Simulation summary

Crystal  Symmetry  Method  Mean atomic volume at T = 300 K from the PBEsol functional with lattice vibrations [A^3/atom]  measured
Fe3Ni2  I4/mmm  PBEsol, at 300 K with vibrations  10.97  -
L10 CoPt  P4/mmm, #123  PBEsol, at 300 K with vibrations  13.08  volume = 13.34 Å³/atom (diffraction)